Q: What does PBEsol+D3 give for ordered InSb$_{0.875}$As$_{0.125}$ (Fmm2, no. 42)?
A: The volume is 33.6 Å³ per atom.

Task: estimate the HSE03 result for Al$_2$InN$_{12}$Sc$_9$ (C2/m, no. 12).
Answer: computed band gap 1.30 eV

Q: What does MACE-MPA-0 (machine-learned potential) give for Ni6BSi2 (P-62m)?
A: The volume is 10.3 Å³ per atom.
Experiment gives it a volume of 10.38 Å³/atom (diffraction).

Task: estimate the DFT (LDA) result for As$_2$Mn$_3$ (C2/m, no. 12).
Answer: density of states within about 0.4 eV of the Fermi level 1.018 states/eV per atom, spin polarisation near the Fermi level -14.85 % and largest spin moment on one atom 2.889 μB
Experiment gives As2Mn3 (C2/m) an ordered moment of 4.48 μB (for Mn, give or take 0.13, the largest of four Mn sites, at 3 K, by neutron diffraction, on a powder).